crystal; space group; functional; volume [Å³ per atom]; measured
PbCl2-type barium iodide; -; GGA-PBE; 44.0; volume = 42.18 Å³/atom (diffraction)
Ac2O2(NO3)I; P4bm; r2SCAN+rVV10; 18.1; -
ramsdellite titanium dioxide; Pnma, orthorhombic; r2SCANh; 11.2; volume = 11.43 Å³/atom (diffraction)
BiBrCl2; Pnma, orthorhombic; r2SCAN+D4; 28.7; -
MgRhGe; P4/nmm, tetragonal; GGA-PBEsol; 16.8; -
antiperovskite Fe3RhN; -; r²SCAN; 11.3; -
Li2Cr3VO8; P4332; r2SCAN+U; 10.0; -
Sc2NiAs2; P6_3mc, hexagonal; r²SCAN; 17.5; -
Sr2Cu2O5; Pmmm, orthorhombic; r²SCAN; 12.4; -
Hf2Pt2Sn; P4/mbm, tetragonal; GGA-PBE; 19.6; -
VPoCl6; P-31m, trigonal; r2SCAN+U; 30.1; -
PtSeS; P3m1, trigonal; r2SCAN+D4; 20.1; -
KRh2S2; I4/mmm, tetragonal; r²SCAN; 19.9; -
iodine dioxide (IO2); C2, monoclinic; r2SCAN+rVV10; 18.8; IO2 (P21/c): volume = 16.22 Å³/atom (298 K, diffraction)
cesium lead chloride (CsPbCl3); Cmcm, orthorhombic; r2SCAN+rVV10; 32.8; CsPbCl3 (Pm-3m): volume = 35.22 Å³/atom (diffraction)
cubic perovskite strontium lithium hydride; -; GGA-PBE; 11.0; -
Cs2Ta(O2)F5; P1, triclinic; r2SCAN+rVV10; 18.1; -
K2FeIO6; R-3m, rhombohedral; HSE; 13.3; -
Sr2Ni3Te2O12; C2, monoclinic; r²SCAN; 13.4; -
K2Sr2Ir2O9; P321, trigonal; r²SCAN; 14.3; -
GaCr(BO3)2; R-3, rhombohedral; r2SCAN+U; 8.6; -
NH4FeF3; P-4m2; r2SCAN+rVV10; 7.9; -
La2PtAu; Amm2, orthorhombic; r²SCAN; 26.5; -
Na5AuSb2; R-3m, rhombohedral; r²SCAN; 27.3; -